Calculated properties

[BLYP] ZnPbTe2 (space group P-4m2): theoretical electronic band gap = 0.37 eV
[HSE06 hybrid DFT] hexagonal HgO (space group No. 186) (remark: doubtful: it relaxed to a cell whose proportions differ from the given one's by over 8%): mean atomic volume = 17.5 Å3/atom [measured: HgO (Imm2): volume 16.13 Å³/atom (diffraction)]
[DFT-LDA] BeZn4SSe4 (space group R3m) (remark: doubtful: it includes the strain energy of another functional's geometry): heat of formation = -0.71 eV atom⁻¹
[HSE06 hybrid DFT] KNa2BN2 (space group I4/mmm): theoretical electronic band gap = 3.06 eV